Task: estimate the DFT-PBEsol result for V₂Fe [No. 70].
Answer: formation energy -0.04 eV/atom

Task: estimate the r2SCAN+D3(BJ)-ATM result for In₂Al₂N₃P [No. 8].
Answer: volume 15.0 Å³/atom

Task: estimate the DFT-PBEsol result for Rh5Ru [P4/mmm].
Answer: phonon-limited resistivity at 300 K 7.0 μΩ cm

Task: estimate the DFT (r2SCAN) result for Tl₂MgF₄ [No. 139].
Answer: mean electron effective mass 0.43 m_e

Task: estimate the DFT (LDA) result for In₂TeS [No. 160].
Answer: volume 24.8 Å³/atom

Q: What does HSE03 give for LaPtAs [I41md] (+1.5% biaxial strain in the (110) plane)?
A: The volume is 23.0 Å³/atom.

Task: estimate the PET-MAD-S 1.6 (machine-learned potential) result for ZrV3 [Fm-3m] (on the lattice of TiV3).
Answer: lowest optical phonon at the zone centre (negative if imaginary) 179.7 cm⁻¹

Q: What does HISS give for Ti₃O [No. 167]?
A: The volume is 13.3 Å³/atom.
In the lab, Ti3O (P-31c) shows a volume of 13.72 Å³/atom (diffraction).